Calculated properties

PBE0@PBE run on rutile GeO2 (P42/mnm), +0.5% uniaxial strain along [100] finished: computed band gap Eg = 4.17 eV [experiment: unstrained GeO2 (rutile, P42/mnm): band gap 4.6 eV]
PBEsol run on Cd3MnMg4S4Te4 (No. 8) finished: computed band gap Eg = 1.11 eV
PBEsol run on GaCd2AgS4 (No. 31), -4.5% (001) biaxial strain, out-of-plane dimension fixed finished: computed band gap Eg = 1.13 eV [experiment: unstrained GaCd2AgS4 (Pmn21): band gap 2.28 eV (single crystal, 297 K, optical absorption edge)]
LDA run on Co2Ni3Pt3Al4 (Pm) finished: computed band gap Eg = 0.00 eV